Computed values

compound & experiment & theory & average volume per atom [A^3/atom] \\
\hline
zinc-blende CdTe & volume = 34.01 Å³/atom (diffraction) & GGA-PBE & 36.8 \\